fluorite cadmium difluoride by HSEsol => calculated min. direct gap 5.597 eV [experiment: smallest direct gap = 8.4 eV]
B2 IrAl (space group Pm3̄m) by MS2 => atomic volume 13.3 A^3/atom
beta-carborundum, at a pressure of 9 GPa by PBEsol => lattice parameter along the a axis 4.304 Å, ρ_calc 3.339 g/cm^3, mean nearest-neighbour (NN) spacing 1.864 Å, minimum first-shell coordination distance d_min of Si 1.864 Å, d_max from Si to its first coordination shell 1.864 Å, ΔV/V0 -3.714 % [experiment: SiC (cubic, F-43m) at ambient pressure: density = 3.2 g/cm³ (298 K); SiC (zincblende, F-43m) at ambient pressure: a = 4.37 Å]
GaAl₂P₂Sb (space group I4̄m2), in the unit cell of GaAl₂P₂As by PBEsol => mean nearest-neighbour (NN) spacing 2.364 Å, ⟨d⟩ from the Sb site to its 4 NNs 2.535 Å
PbSb2O6 (space group P-31m), at 3 GPa by PBEsol => lattice parameter along the a axis 5.313 Å, c lattice constant 5.244 Å, ρ_calc 7.082 g/cm^3, mean nearest-neighbour (NN) spacing 2.059 Å, minimum first-shell coordination distance d_min of Pb 2.515 Å, d_max from Pb to its first coordination shell 2.515 Å [experiment: PbSb2O6 (P-31m) at ambient pressure: a = 5.301, c = 5.379 Å (diffraction)]
hcp hafnium metal (space group P6₃/mmc), at a pressure of 1 GPa by r²SCAN => phonon-induced electrical resistivity parallel to the basal plane at room temperature 27.51 μΩ·cm, c-axis ρe-ph at room temperature 25.87 μΩ·cm, electron-phonon mass enhancement parameter λ 0.382, electron mean free path at room temperature 5.599 nm [experiment: Hf (P63/mmc) at ambient pressure: electron–phonon coupling constant = 0.34 (by McMillan's formula, from Tc and Debye temperature, mu* = 0.13); Hf (hexagonal, P63/mmc) at ambient pressure: resistivity = 32 μΩ cm (single crystal, in the basal plane, 273 K), resistivity = 32.7 μΩ cm (single crystal, along c, 273 K)]
GaAlBAs₃ (space group P3m1) by PET-OMat-S (machine-learned potential) => modulus of rigidity (Hill average) 45.58 GPa, E_VRH 113.8 GPa, C11 132.8 GPa, C12 42.14 GPa, C13 39.42 GPa, C33 175.2 GPa
Ta₂PtAl₅ (space group P4/mmm) by PBEsol => compression modulus 152 GPa